D023 hafnium trialuminide / r²SCAN / energy of formation: -0.44 eV per atom [experiment: formation enthalpy -148 kJ/mol, or -0.384 eV per atom (give or take 0.021, at 300 K, by direct drop calorimetry)]